DFT results

Compound	Space group	Case	experimental value	Method	Remark	Result
Fe$_{14}$AlPb	Cmmm, No. 65	-	-	PBEsol	without LO-TO splitting	top zone-centre optical mode 373 cm-1
Cr3Si-type Nb$_{3}$Si	-	-	-	PBEsol+DMFT	-	maximum PM-phase persistent d-shell moment 0.150 μB; max. instantaneous d moment 1.727 μB; quasiparticle mass renormalization 1.115
ScYSe$_{3}$	P2$_{1}$/m, No. 11	using the ScBiSe$_{3}$ cell parameters	-	r2SCAN	-	theoretical min. direct gap 1.499 eV
NbV2Ge	Ama2	-	-	r2SCAN	-	average DOS within approximately ±0.2 eV of the Fermi level 1.276 states/eV per atom
LaSb	F-43m, No. 216	-	LaSb (Fm-3m): formation enthalpy = -261.1 kJ/mol, or -1.353 eV/atom (300 K, direct-reaction isoperibol calorimetry)	LDA	doubtful: it includes the strain energy of another functional's geometry	formation energy from the elements -0.57 eV/atom
Pr$_{2}$O$_{2}$Se	P-3m1, No. 164	-	volume = 19.57 Å³/atom (diffraction)	PBEsol	-	average volume per atom 18.4 Å³/atom
Hf3ZrO8	I-42m	+1% biaxial strain in the (001) plane	-	PBEsol	-	m$_{e}$* 0.79 m0
Sr$_{4}$PBr$_{5}$	C2/m, No. 12	-	-	BLYP	-	average volume per atom 39.7 Å³/atom
ZrNbSe$_{4}$	P2/m, No. 10	uniaxial strain ∥ [001]: -1.5%	-	r²SCAN+rVV10	-	cell parameter a 6.231 angstrom; b 3.636 angstrom; lattice parameter c 6.215 angstrom; volumetric mass density 5.898 g cm⁻³; nearest-neighbor distance averaged over all atoms 2.622 angstrom; d$_{min}$(Zr–first shell) 2.667 angstrom
VMnAl$_{2}$	P4/mmm, No. 123	biaxially strained by -1.5% in the (001) plane	-	PBEsol	-	average DOS within approximately ±0.2 eV of the Fermi level 0.716 states/eV per atom; average electron speed at the Fermi level 3.119 10⁵ m/s; spin polarisation in the vicinity of the Fermi level -0.61 %; maximum site-projected spin moment 2.374 μB; magnetocrystalline anisotropy per atom (positive favours an easy axis over an easy plane) 0.070 meV atom⁻¹; volumetric magnetocrystalline anisotropy K$_{mc}$ (positive for easy axis, negative for easy plane) 0.842 MJ/m³
C$_{5}$H$_{4}$N$_{2}$S$_{2}$	P2$_{1}$/m, No. 11	-	-	HSE12s	-	theoretical min. direct gap 1.586 eV
TaNbN$_{2}$	Cm, No. 8	at 12 GPa	-	PBEsol	-	average DOS within approximately ±0.2 eV of the Fermi level 0.254 states/eV per atom
InRuGa	Cmcm, No. 63	-	-	PBEsol	-	theoretical bandgap energy 0.00 eV
KB2AsO6	R-3	on the lattice of KB2SbO6	-	DD-PBE0	-	theoretical min. direct gap 6.860 eV
CrB-type NbB	Cmcm	+1% biaxial strain in the (010) plane	-	LDA	-	average DOS within approximately ±0.2 eV of the Fermi level 0.242 states/eV per atom; average electron speed at the Fermi level 5.724 10⁵ m/s
TaTi$_{3}$C$_{2}$V$_{2}$	Pmm2, No. 25	-	-	PET-OMat-S (machine-learned potential)	-	lowest zone-center optical phonon frequency (negative if imaginary) -74.01 cm-1